DFT results

We ran rev-vdW-DF2 on orthorhombic Br<sub>3</sub>F (space group Cmc2<sub>1</sub>, orthorhombic) (at 2 gigapascals) and found that its volume is 24.1 Å³ per atom.

When ZrTi2Si2 (space group P4/mbm) (-1% uniaxial strain along [001]) is calculated with PBEsol, the volume is 15.8 Å³ per atom.

We ran rev-vdW-DF2 on orthorhombic GaAlNBi (space group Pmn2<sub>1</sub>, orthorhombic) and found that its volume is 19.9 Å³ per atom.

We ran PET-MAD-S 1.6+D3(BJ) (machine-learned potential) on β-indium monoselenide (space group P6<sub>3</sub>/mmc, hexagonal) (-2% [0001] uniaxial strain) and found that its volume is 29.1 Å³ per atom.

When Sr2Pt4Si3 (space group I-4m2) (-1% biaxial strain in the (100) plane) is calculated with MACE-MPA-0 (machine-learned potential), the volume is 19.7 Å³ per atom.

When tetragonal SrHfO3 (space group I4/mcm) (+0.75% uniaxial strain along [110]) is calculated with HSE06, the volume is 13.6 Å³ per atom.

When tetragonal In<sub>5</sub>AlP<sub>2</sub>As<sub>4</sub> (space group P4mm, tetragonal) (-1% [110] uniaxial strain) is calculated with PET-OMat-S (machine-learned potential), the volume is 22.7 Å³ per atom.

When cubic TiCo<sub>5</sub> (space group F-43m, cubic) ((001) in-plane biaxial strain of +0.75%) is calculated with PBEsol, the volume is 11.4 Å³ per atom.

When rhombohedral SrRhBr<sub>6</sub> (space group R-3m, rhombohedral) is calculated with SevenNet-0 (machine-learned potential), the volume is 35.0 Å³ per atom.

We ran r2SCAN on CsNa2TaSe3O (space group Cm) and found that its volume is 29.0 Å³ per atom.

When monoclinic AlBN<sub>2</sub> (space group P2<sub>1</sub>/m, monoclinic) is calculated with rev-vdW-DF2, the volume is 11.2 Å³ per atom.

We ran PET-MAD-S 1.6+D3(BJ) (machine-learned potential) on orthorhombic sulfur (S) (space group Cmcm, orthorhombic) (at 3 gigapascals) and found that its volume is 21.0 Å³ per atom. When S (Fddd) at ambient pressure is measured, the volume is 25.76 Å³/atom (298 K, diffraction).

We ran PET-OMAD-S+D3(BJ) (machine-learned potential) on monoclinic TiSnPt<sub>2</sub>S<sub>8</sub> (space group C2/m, monoclinic) (-0.8% [001] uniaxial strain) and found that its volume is 18.9 Å³ per atom.

We ran PBEsol on hexagonal CaAs (space group P6<sub>3</sub>/mmc, hexagonal) (initial structure: NiAs type) and found that its volume is 25.4 Å³ per atom. Experimentally, CaAs (P-62m) has a volume of 26.39 Å³/atom (diffraction).

We ran PET-MAD-S 1.6+D3(BJ) (machine-learned potential) on trigonal ordered GaSe<sub>0.625</sub>S<sub>0.375</sub> (space group P3m1, trigonal) ((0001) in-plane biaxial strain of -1%) and found that its volume is 22.9 Å³ per atom.

When trigonal BaNbAs<sub>2</sub>O<sub>8</sub> (space group P-3m1, trigonal) is calculated with MACE-MPA-0 (machine-learned potential), the volume is 16.8 Å³ per atom.

We ran HSE06 on tetragonal Ru<sub>2</sub>NiGeSi<sub>2</sub> (space group P4/mmm, tetragonal) and found that its volume is 12.2 Å³ per atom.

When trigonal PbMnWO<sub>6</sub> (space group P312, trigonal) is calculated with MACE-MPA-0 (machine-learned potential), the volume is 14.0 Å³ per atom.

We ran PET-MAD-S 1.6 (machine-learned potential) on monoclinic Hg<sub>3</sub>Zn<sub>2</sub>CdSe<sub>3</sub>Te<sub>3</sub> (space group Cm, monoclinic) and found that its volume is 30.0 Å³ per atom.

When tetragonal ZrMnPd<sub>6</sub> (space group P4/mmm, tetragonal) is calculated with HSE06, the volume is 15.6 Å³ per atom.

We ran PBEsol on γ-Au<sub>9</sub>In<sub>4</sub> and found that its volume is 18.4 Å³ per atom. Experiment gives it a volume of 18.34 Å³/atom (diffraction).

When Zn4Cu3 (space group I4/mmm) (-1.5% uniaxial strain along [110]) is calculated with r2SCAN, the volume is 12.7 Å³ per atom.

We ran r2SCAN on tetragonal Pt<sub>5</sub>PbP (space group P4/mmm, tetragonal) ((110) in-plane biaxial strain of -2.4%) and found that its volume is 16.0 Å³ per atom.

When cubic SnFe<sub>3</sub> (space group Pm-3m, cubic) is calculated with r2SCAN, the volume is 14.1 Å³ per atom. Experimentally, SnFe3 (P63/mmc) has a volume of 13.98 Å³/atom (diffraction).

When RuAg2O2F4 (space group C2/m) is calculated with SevenNet-0 (machine-learned potential), the volume is 17.4 Å³ per atom.

We ran PBEsol on ZrO2 (space group Pca21) (-1.5% biaxial strain in the (010) plane) and found that its volume is 11.0 Å³ per atom. When unstrained ZrO2 (Pca21) is measured, the volume is 11.28 Å³/atom (diffraction).

When monoclinic Rb<sub>2</sub>N<sub>2</sub>F (space group C2/m, monoclinic) is calculated with PET-MAD-S 1.6 (machine-learned potential), the volume is 21.5 Å³ per atom.

When orthorhombic TaMoPt<sub>4</sub> (space group Pmmm, orthorhombic) is calculated with r2SCAN, the volume is 15.5 Å³ per atom.

We ran PBEsol on rhombohedral Zr<sub>2</sub>V<sub>3</sub>Cr (space group R-3m, rhombohedral) and found that its volume is 15.6 Å³ per atom.

When C6H16CoN10O8 (space group P-1) (+3.6% biaxial strain in the (001) plane) is calculated with r2SCAN+D3(BJ), the volume is 8.8 Å³ per atom. As measured, unstrained C6H16CoN10O8 (P-1) has a volume of 8.76 Å³/atom (193 K, diffraction).

When Rb₂UF₆ (space group P6̄2m) is calculated with HISS, the volume is 16.9 Å³ per atom. When Rb2UF6 (Cmcm) is measured, the volume is 17.70 Å³/atom (diffraction).

We ran r2SCAN on orthorhombic Ba<sub>2</sub>GaSe (space group Cmcm, orthorhombic) and found that its volume is 37.1 Å³ per atom.